Simulation summary

1. SnF3 in R-3: HSE calculated band-gap energy 4.48 eV
2. LaSi2P2N7 in Pmn21: HSE calculated band-gap energy 5.08 eV
3. potassium arsenite (KAsO2) in Pbcm: r²SCAN+rVV10 calculated band-gap energy 4.12 eV
4. Tl2ZnSiO4 in R3: r²SCAN calculated band-gap energy 2.97 eV
5. NaInS2 in R-3m: HSE calculated band-gap energy 2.80 eV [expt.: band gap = 2.3 eV]
6. Rb4PbO4 in P-1: HSE calculated band-gap energy 3.13 eV
7. AcSBr in R-3m: HSE calculated band-gap energy 4.24 eV
8. β-Li3TaO4 in C2/c: DD-r²SCANH with spin-orbit coupling calculated band-gap energy 7.58 eV [expt.: smallest direct gap = 4.85 eV (diffuse reflectance)]
9. Rb3AlS3 in C2/m: HSE calculated band-gap energy 3.76 eV
10. ZnNiF6 in P-31c: r²SCAN+rVV10 calculated band-gap energy 2.20 eV
11. Sr3Sn4Se7 in P1: HSE calculated band-gap energy 1.18 eV
12. ordered GaSb0.25As0.75 in P2221: HSE calculated band-gap energy 1.02 eV [expt.: GaSb0.25As0.75 (alloy, F-43m): band gap = 1.08 eV (film, 300 K, photoemission)]
13. LuCuS2 in P3m1: r²SCAN calculated band-gap energy 1.62 eV
14. KNa2AuO2 in Pnnm: r²SCAN calculated band-gap energy 2.56 eV
15. Zn4P6ON12 in I-43m: HSE calculated band-gap energy 4.64 eV
16. MgMo3S4 in P-1: r²SCAN+rVV10 calculated band-gap energy 1.31 eV